Computed values

[HSE06] CsPb2Cl9 in P63/mmc: theoretical minimum vertical gap between the valence and conduction bands = 2.25 eV
[our DFT code (PBEsol)] Ru: the Ru(0001) surface with 3 N and 2 H added, structure eebe3c: E − E_start = -1.28 eV
[VASP (PBE+U)] 10 nm layer of Ga21In15N36:Cd: base-10 logarithm of the SRH lifetime τ_SRH = -4.39 s
[vdW-DF3-opt2] Nb2HgTe4 in P3m1, #156: magnetic moment = 0.00 μ_B/atom
[RPBE] InCu2Th2 in P4/mbm, #127, (201) surface plane: E_ads(dissociated CH4, adjacent fragments, RPBE) = -0.21 eV
[r²SCAN] K3VO4 in Pnma: cell volume per atom = 18.1 Å^3/atom; vs experiment: K3VO4 (I-42m): volume 17.82 Å³/atom (diffraction)
[r²SCAN] palmierite-type Nb2Ba3O8: mass density = 5.32 g/cm3, energy relative to competing phases = 24 meV per atom, cohesive energy per atom = 6.37 eV/atom
[our DFT code (PBEsol)] SiO2: α-quartz with 1 Al, 1 C and 3 H added, and 2 Si removed, in charge state −1, structure dd10b0: E − E_start = -0.31 eV